First-principles data

HfO4V (100) [#12], 12.1 Å thin film by r²SCAN → largest on-site spin moment 0.796 Bohr magnetons
CrHO2 [#9] by PBEsol+SOC → largest on-site spin moment 2.702 Bohr magnetons, magnitude of the largest atomic orbital magnetic moment 0.031 Bohr magnetons
CuF4Pb (010) [#12], 11.5 Å thin film by optPBE-vdW → largest on-site spin moment 0.680 Bohr magnetons
Ni2O7PV [#8] by HLE17 → largest on-site spin moment 1.631 Bohr magnetons
PdNiF6 [R-3] by HSE06 → largest on-site spin moment 1.795 Bohr magnetons
Rh2O3(II)-type Fe2O3 [Pbcn], C substituting for O (site 1 of 2), 1 in 24 by r²SCAN → largest on-site spin moment 3.974 Bohr magnetons
AlAu2Ti (110) [#123], 4.3 Å thin film by r²SCAN → largest on-site spin moment 1.033 Bohr magnetons
Li11Nb4O16Pb [#3] by TM → largest on-site spin moment 0.643 Bohr magnetons
double perovskite CoNbO6Sr2 [#225], La_Sr, 1/8 substitution by WC → largest on-site spin moment 2.545 Bohr magnetons
spinel CdCr2S4 [#227] by PBEsol → largest on-site spin moment 2.879 Bohr magnetons; vs experimental value: ordered moment 3 μB (normal cubic spinel, single crystal, for Cr, 2 K, SQUID magnetometry)
MgFeAlO4 [Imma] by TASK → largest on-site spin moment 4.178 Bohr magnetons
NiO [#166] by PBEsol+SOC → largest on-site spin moment 1.258 Bohr magnetons, magnitude of the largest atomic orbital magnetic moment 0.123 Bohr magnetons; vs experimental value: ordered moment 2 μB (rhombohedral, for Ni, neutron diffraction)